Calculated properties

Ge2TeSe [#26], uniaxial strain ∥ [100]: -1.2%
functional: rev-vdW-DF2
unit-cell parameter a: 4.032 Å
unit-cell parameter b: 4.470 Å
c: 11.54 Å
mass density: 5.617 g/cm³
mean nearest-neighbour distance: 2.634 Å
shortest Te–neighbor distance in the first coordination shell: 2.783 Å

NaMnHfF7 [Cmcm]
functional: PBE+U
unit-cell parameter a: 6.750 Å
unit-cell parameter b: 10.68 Å
c: 8.217 Å

KLaVO4 [Pbcm]
functional: PBE+U
unit-cell parameter a: 13.12 Å
unit-cell parameter b: 5.554 Å
c: 5.546 Å

vanadium mononitride [#194], (0001) plane strained biaxially by +1%
functional: PBE
unit-cell parameter a: 2.778 Å
c: 10.55 Å
mass density: 6.115 g/cm³
mean nearest-neighbour distance: 2.073 Å
shortest V–neighbor distance in the first coordination shell: 2.070 Å
longest V bond length in the first coordination shell: 2.084 Å
observed: unstrained VN (cubic, Fm-3m): density = 6080 kg/m³, or 6.08 g/cm³

WMoO6 [#123]
functional: PBEsol
unit-cell parameter a: 3.794 Å
c: 7.588 Å
mass density: 5.713 g/cm³
mean nearest-neighbour distance: 1.896 Å

zirconium tetraiodide [#15]
functional: PBE+D3(BJ)
unit-cell parameter a: 13.49 Å
unit-cell parameter b: 8.262 Å
c: 7.047 Å
mass density: 5.063 g/cm³
mean nearest-neighbour distance: 2.780 Å
angle β between the conventional lattice vectors a and c: 90.41 deg
observed: ZrI4 (cubic, Pa-3): density = 4.85 g/cm³ (298 K)

Zr4SiC [Imma], -0.8% biaxial strain in the (001) plane
functional: PBEsol
unit-cell parameter a: 6.707 Å
unit-cell parameter b: 6.964 Å
c: 9.982 Å
mass density: 5.770 g/cm³
mean nearest-neighbour distance: 2.343 Å
shortest Si–neighbor distance in the first coordination shell: 2.541 Å

WMoN2 [#164]
functional: r2SCAN
unit-cell parameter a: 2.847 Å
c: 17.21 Å
mass density: 12.70 g/cm³
mean nearest-neighbour distance: 2.171 Å
shortest N–neighbor distance in the first coordination shell: 2.163 Å
longest N bond length in the first coordination shell: 2.201 Å

TlNaNiF4 [#107]
functional: PBEsol
unit-cell parameter a: 3.980 Å
c: 12.82 Å
mass density: 5.920 g/cm³
mean nearest-neighbour distance: 2.136 Å

InGaO3 [#148], (0001) plane strained biaxially by +1.2%
functional: PBE
unit-cell parameter a: 5.369 Å
c: 14.17 Å
mass density: 6.548 g/cm³
mean nearest-neighbour distance: 2.026 Å
shortest In–neighbor distance in the first coordination shell: 2.146 Å
longest In bond length in the first coordination shell: 2.312 Å

BaSrCo4O8 [#44]
functional: PBE+U
unit-cell parameter a: 8.429 Å
unit-cell parameter b: 9.593 Å
c: 5.208 Å

rhombohedral iron trifluoride [#167], (0001) plane strained biaxially by +1.5%
functional: PBE
unit-cell parameter a: 5.500 Å
c: 13.42 Å
mass density: 3.197 g/cm³
mean nearest-neighbour distance: 1.947 Å
shortest Fe–neighbor distance in the first coordination shell: 1.947 Å
longest Fe bond length in the first coordination shell: 1.947 Å
observed: unstrained FeF3 (R-3c): a = 5.23 Å, density = 3.52 g/cm³ (293 K)

Ti2V2Si3Ge [#25], uniaxial strain ∥ [001]: +3%
functional: PBEsol
unit-cell parameter a: 3.402 Å
unit-cell parameter b: 4.246 Å
c: 7.633 Å
mass density: 5.339 g/cm³
mean nearest-neighbour distance: 2.519 Å
shortest Ti–neighbor distance in the first coordination shell: 2.564 Å

bct Sn [I4/mmm], +1.2% biaxial strain in the (110) plane
functional: r2SCAN
unit-cell parameter a: 3.524 Å
c: 4.430 Å
mass density: 7.168 g/cm³
mean nearest-neighbour distance: 3.309 Å
shortest Sn–neighbor distance in the first coordination shell: 3.309 Å
longest Sn bond length in the first coordination shell: 3.524 Å
observed: unstrained Sn (I4/mmm): a = 3.182, c = 5.831 Å (diffraction); unstrained Sn (white tin (β, body-centred tetragonal), I41/amd): density = 7.3 g/cm³

MgTi2O4 spinel [#227], at a pressure of 10 GPa
functional: r2SCAN
unit-cell parameter a: 8.328 Å
mass density: 4.233 g/cm³
mean nearest-neighbour distance: 1.940 Å
shortest Ti–neighbor distance in the first coordination shell: 2.023 Å
longest Ti bond length in the first coordination shell: 2.023 Å
volumetric strain: -4.692 %
observed: MgTi2O4 (spinel, Fd-3m) at ambient pressure: a = 8.474 Å (normal spinel), density = 4.05 g/cm³ (pycnometry)

TiPt3Al6 [#38], at a pressure of 5 GPa
functional: PBEsol
unit-cell parameter a: 4.516 Å
unit-cell parameter b: 4.529 Å
c: 14.04 Å
mass density: 9.193 g/cm³
mean nearest-neighbour distance: 2.605 Å
average distance from the Pt site to its 14 nearest neighbors: 2.841 Å

bcc nickel, at a pressure of 5 GPa
functional: LDA
unit-cell parameter a: 2.701 Å
mass density: 9.893 g/cm³
mean nearest-neighbour distance: 2.339 Å
shortest Ni–neighbor distance in the first coordination shell: 2.339 Å
longest Ni bond length in the first coordination shell: 2.339 Å
volumetric strain: -1.851 %
observed: Ni (bcc, Im-3m): a = 2.82 Å (film, for GaAs(001), epitaxial on GaAs(001), grown at 170 K); Ni (fcc, Fm-3m) at ambient pressure: density = 8.9 g/cm³ (298 K)

Sc3Al2N5 [#12], (100) plane strained biaxially by -4.5%
functional: PBEsol
unit-cell parameter a: 10.19 Å
unit-cell parameter b: 2.927 Å
c: 7.146 Å
mass density: 4.535 g/cm³
mean nearest-neighbour distance: 2.065 Å
shortest Al–neighbor distance in the first coordination shell: 2.004 Å

Ga2InP2As [#44], uniaxial strain ∥ [100]: -1.6%
functional: PBEsol
unit-cell parameter a: 3.914 Å
unit-cell parameter b: 12.01 Å
c: 5.705 Å
mass density: 4.843 g/cm³
mean nearest-neighbour distance: 2.402 Å
shortest In–neighbor distance in the first coordination shell: 2.544 Å

β-tin monoselenide, uniaxial strain ∥ [100]: -1%
functional: rev-vdW-DF2
unit-cell parameter a: 4.222 Å
unit-cell parameter b: 11.76 Å
c: 4.297 Å
mass density: 6.152 g/cm³
mean nearest-neighbour distance: 2.744 Å
shortest Se–neighbor distance in the first coordination shell: 2.744 Å
observed: unstrained SnSe (orthorhombic, Pnma): density = 6.179 g/cm³ (300 K)

In4GaAl2P7 [#160], uniaxial strain ∥ [0001]: -3%
functional: PBEsol
unit-cell parameter a: 4.057 Å
c: 67.12 Å
mass density: 4.164 g/cm³
mean nearest-neighbour distance: 2.408 Å
shortest Al–neighbor distance in the first coordination shell: 2.325 Å
longest Al bond length in the first coordination shell: 2.426 Å

K2NiF4-type C2S, (110) plane strained biaxially by +1%
functional: PBEsol
unit-cell parameter a: 3.579 Å
c: 11.72 Å
mass density: 3.811 g/cm³
mean nearest-neighbour distance: 1.952 Å
shortest Ca–neighbor distance in the first coordination shell: 2.325 Å
longest Ca bond length in the first coordination shell: 2.551 Å
observed: unstrained Ca2SiO4 (belite): density = 3.28 g/cm³; unstrained Ca2SiO4 (α_HP, I4/mmm): a = 3.564, c = 11.66 Å

Ag3Cu3Sn2 [Pmm2]
functional: PBE
unit-cell parameter a: 4.561 Å
unit-cell parameter b: 5.933 Å
c: 5.074 Å
mass density: 9.092 g/cm³
mean nearest-neighbour distance: 2.795 Å

Fe5Co2 [Fmmm]
functional: PBEsol
unit-cell parameter a: 2.789 Å
unit-cell parameter b: 3.961 Å
c: 27.73 Å
mass density: 8.610 g/cm³
mean nearest-neighbour distance: 2.414 Å
shortest Fe–neighbor distance in the first coordination shell: 2.412 Å